First-principles data

PBEsol predicts that tetragonal Ca4PSbO (I4mm, No. 107) (biaxially strained by -0.8% in the (001) plane) has an a-axis length of 4.490 Å, a unit-cell edge length c of 15.94 Å, a crystal density of 3.399 g cm⁻³, a mean distance to the closest neighbouring atom of 2.560 Å, a shortest bond length from P to its first coordination sphere of 2.865 Å and a d_max from P to its first coordination shell of 3.214 Å.
HSE06 predicts that a 2D sheet of GaCuBr4 (in-plane εxx = εyy = +2%) has an E_vac − E_VBM of 6.24 eV.
LDA predicts that hexagonal ordered GaSe0.75S0.25 (P-6m2, No. 187) (remark: doubtful: it includes the strain energy of another functional's geometry) has a ΔHf of -0.58 eV atom⁻¹.
SevenNet-l3i5 (machine-learned potential) predicts that cubic perovskite NbKO3 has a cell volume per atom of 13.4 Å³/atom. In experiments on NbKO3 (P4mm), the volume is 12.98 Å³/atom (diffraction).
PBE+D3(BJ) predicts that Hf2ZrSe3Te3 (Cm) has an a-axis length of 19.78 Å, a lattice parameter b of 3.797 Å, a unit-cell edge length c of 6.406 Å, a crystal density of 7.372 g cm⁻³, a mean distance to the closest neighbouring atom of 2.731 Å and a lattice angle β of the conventional cell of 90.99 degrees.
PBE predicts that Ba2ZrTiO6 (P4/mmm) (+1.5% biaxial strain in the (001) plane) has an a-axis length of 5.904 Å, a unit-cell edge length c of 4.113 Å, a crystal density of 5.903 g cm⁻³, a mean distance to the closest neighbouring atom of 2.216 Å, a shortest bond length from Ba to its first coordination sphere of 2.931 Å and a d_max from Ba to its first coordination shell of 2.952 Å.
CHGNet 0.3.0 (machine-learned potential) predicts that B2 RuAl (Pm-3m) (+2% biaxial strain in the (111) plane, other dimensions held) has an E(ε) − E(0) of 13.47 meV/atom and a mean in-plane stress (negative in compression) of 7.744 GPa.
r2SCAN gives rhombohedral Sn2In2AuSb (R3m, No. 160) (biaxially strained by -1.2% in the (0001) plane) a cell volume per atom of 27.3 Å³/atom.